Calculated properties

- FeAs4 [C2/m]: r2SCAN volume 18.1 Å³/atom
- CuInSiSe4 [C2, No. 5]: PET-OMAD-S (machine-learned potential) volume 24.4 Å³/atom
- sodium titanium fluoride Na2TiF6 [P-31m, No. 162]: PET-MAD-S 1.6 (machine-learned potential) volume 12.7 Å³/atom; vs experiment: Na2TiF6 (P-3m1): volume 13.93 Å³/atom (diffraction)
- ordered Cs2SeTe0.5S1.5 [P1, No. 1]: PBEsol volume 35.6 Å³/atom
- zirconium nickel germanide ZrNiGe [P6_3mc, No. 186]: r2SCAN volume 15.9 Å³/atom
- barium lead chloride BaPbCl4 [P4/mmm, No. 123]: PET-OMat-S (machine-learned potential) volume 31.5 Å³/atom
- CsSnFBr2 [P2_1/m, No. 11]: HSE06 volume 33.1 Å³/atom
- SiS2 [Pna2_1, No. 33]: r2SCAN volume 22.2 Å³/atom; vs experiment: SiS2 (I-42d): volume 21.34 Å³/atom (diffraction)
- Y2CoNi3Si4 [P-4m2]: PET-OMat-S (machine-learned potential) volume 14.8 Å³/atom
- alpha-cristobalite GeO2: r2SCAN volume 14.9 Å³/atom; vs experiment: GeO2 (P42/mnm): volume 9.20 Å³/atom (diffraction)
- Sr3GeO [Imma]: r2SCAN volume 25.8 Å³/atom; vs experiment: Sr3GeO (Pnma): volume 25.73 Å³/atom (diffraction)
- Ag3PSe4 [Pmn2_1, No. 31]: r2SCAN volume 24.3 Å³/atom
- calcium lanthanum aluminum nitride Ca2LaAlN [Cmmm, No. 65]: r2SCAN volume 24.5 Å³/atom
- TlInCdGeSe4 [I222]: r2SCAN volume 27.6 Å³/atom
- ordered Ga2Si0.5Ge0.5O [C2, No. 5]: PBEsol volume 16.7 Å³/atom
- In5AlAs3PSb2 [Pm]: PBEsol volume 28.9 Å³/atom
- Bi2SSe2 [Cm, No. 8]: r²SCAN+D3(BJ)+SOC volume 27.9 Å³/atom
- fcc Co: PBEsol volume 10.4 Å³/atom; vs experiment: volume 11.17 Å³/atom (diffraction)
- La3Rh2AgIn3 intermetallic [P-62m, No. 189]: r²SCAN+rVV10 volume 23.6 Å³/atom
- Ta7Mo intermetallic [R-3m, No. 166]: PBEsol volume 17.3 Å³/atom
- vanadium oxide V2O3 [C2/m, No. 12]: PBEsol volume 9.2 Å³/atom; vs experiment: V2O3 (R-3c): volume 9.86 Å³/atom (diffraction)
- Mg4TeSeCl4 [C2/m, No. 12]: MACE-MPA-0+D3(BJ) (machine-learned potential) volume 22.6 Å³/atom
- FePd4Co2Pt2 intermetallic [C2/m, No. 12]: EAM (force field) volume 13.6 Å³/atom
- ordered Cd0.5Hg0.5Te [Pmn2_1, No. 31]: r2SCAN volume 37.2 Å³/atom